DFT results

V2TiWS8 (space group #25) by r²SCAN => density of states N(E) averaged over approximately E_F ± 0.4 eV 0.345 states/eV per atom, spin polarization near E_F 26.23 %, largest atomic spin magnetic moment 0.875 μ_B
Ti2NbCrC3 (space group Cm), on the lattice of Ti2TaNbC3 by GGA-PBEsol => average distance from each atom to its closest neighbor 2.077 Å, mean distance between the chromium site and the 4 closest atoms 2.050 Å
C5H8O3S2 (space group #14) by r2SCAN+D3(BJ) => atomic volume 11 Å³/atom; vs expt.: volume = 11.37 Å³/atom (150 K, diffraction)
Hf3Ga2 (space group #127) by HSE => density of states N(E) averaged over approximately E_F ± 0.2 eV 0.808 states/eV per atom
Ni8Al (space group #139) by WC => calculated band-gap energy 0.0 eV
2H-AlN, shear strain of +1.5% between the [1-100] and [11-20] directions by GGA-PBEsol => m_h* (harmonic average over directions) 0.681 mₑ, total energy per atom referenced to zero strain 0.892 meV atom⁻¹, τ_shear 1.825 GPa
CdHgZn2Te2Se2 (space group #1) by MACE-MPA-0 (machine-learned potential) => ΔH_f -0.5 eV per atom
CaGe2O5 (space group #2), +3% (010) biaxial strain, out-of-plane dimension fixed by PET-MAD-S 1.6 (machine-learned potential) => total energy per atom referenced to zero strain 20.63 meV atom⁻¹, mean in-plane stress σ_∥ (positive = tensile) 9.101 GPa
C9H5N (space group #2), at a pressure of 2 GPa by non-SCC DFTB+LJ (tight binding) (remark: doubtful) => m_h* (harmonic average over directions) 6.744 mₑ
Li2BaSiO4 (space group #121) by HLE16 (remark: doubtful) => m_h* (harmonic average over directions) 1.611 mₑ
AgTaO3 (space group #12) by HSE06+BSE => binding energy of the first direct exciton 0.592 eV, reflectivity R(λ = 589 nm) 14.86 %, index of refraction at 589 nm 2.255
RbLiSnF6 (space group P312) by GGA-PBEsol => atomic volume 17 Å³/atom
CsInBiH (space group #156), +1% (0001) biaxial strain by HSE => a-axis length 4.834 Å, c 6.762 Å, ρ_calc 5.555 g/cm³, average distance from each atom to its closest neighbor 2.399 Å, shortest bond length from H to its first coordination sphere 1.829 Å, longest H bond length in the first coordination shell 1.829 Å
Ag4CdHgSn2S4Se4 (space group P1), at 3 GPa by GGA-PBEsol => atomic volume 24 Å³/atom
Sr2OTe (space group #129), at a pressure of 8 GPa by B3LYP => calculated band-gap energy 3.0 eV
C32H22CuN8O4S4 (space group #1), at a pressure of 2 GPa by rVV10 => a-axis length 6.423 Å, unit-cell edge length b 10.15 Å, c 11.58 Å, ρ_calc 1.802 g/cm³, average distance from each atom to its closest neighbor 1.206 Å, shortest bond length from S to its first coordination sphere 1.732 Å; vs expt.: C32H22CuN8O4S4 (P1): a = 6.966, b = 10.574, c = 12.026 Å (single crystal, 293 K, single-crystal X-ray diffraction, on the paper's own axes)
LaHfNbO6 (space group #149) by GGA-PBEsol => m_e* 1.59 mₑ
Ca3GeO5 (space group #215), -1% (001) biaxial strain by rigid-ion Morse (force field) => total energy per atom referenced to zero strain 0.549 meV atom⁻¹, mean in-plane stress σ_∥ (positive = tensile) -0.597 GPa
CTe2 (space group #205) by DD-RSH-CAM => calculated band-gap energy 2.7 eV
Co3Ge2S2 (space group R-3m) by BLYP => net magnetization 0.1 μB/atom
La4ZnAg5 (space group Amm2) by HSE => atomic volume 26 Å³/atom
Co4Al3Si (space group #146) by r2SCAN+rVV10 => ΔH_f -0.4 eV per atom
Nb4Ni3 (space group P6/mmm) by GGA-PBEsol => single-crystal elastic constant C33 420.4 GPa, single-crystal elastic constant C44 85.06 GPa, VRH Poisson's ratio 0.279, longitudinal sound speed in the polycrystalline material 6.303 km/s, polycrystalline transverse sound velocity 3.490 km/s, Θ_D (elastic) 476.5 K
HfIrPd (space group Cmcm) by HISS => atomic volume 17 Å³/atom
Cs2AuBi (space group #63) by MS2 (remark: doubtful: it includes the strain energy of another functional's geometry) => ΔH_f -0.4 eV per atom
Al2GeSe (space group #122), -2.4% (001) biaxial strain, out-of-plane dimension fixed by MS1 => calculated direct gap E_g,dir 1.784 eV
Mg2SnZnO4 (space group P2/m), at 4 GPa by TM => m_e* 0.43 mₑ
Pb2Mg2SeTe3 (space group #115) by HSE => ρ_calc 5.088 g/cm³, average distance from each atom to its closest neighbor 2.860 Å, a-axis length 4.654 Å, c 13.94 Å, mean distance between the magnesium site and the 4 closest atoms 2.718 Å
SbB3N2P2 (space group #156) by MACE-MPA-0 (machine-learned potential) (remark: doubtful: it relaxed to a cell whose proportions differ from the given one's by over 8%) => bulk modulus 75 GPa
Ni5Ge (space group #12), -1% (100) biaxial strain by r²SCAN => a-axis length 7.815 Å, unit-cell edge length b 3.524 Å, c 4.906 Å, ρ_calc 9.418 g/cm³, average distance from each atom to its closest neighbor 2.434 Å, shortest bond length from Ni to its first coordination sphere 2.425 Å
Sc3GaAl4N8 (space group Cm), +2% biaxial strain in the (010) plane, other dimensions held by GGA-PBEsol => m_e* 0.32 mₑ
C14H16Cu2N8S4 (space group #2), at a pressure of 1 GPa by PBEsol+SOC => largest atomic spin magnetic moment 0.418 μ_B, magnitude of the largest atomic orbital magnetic moment 0.021 μ_B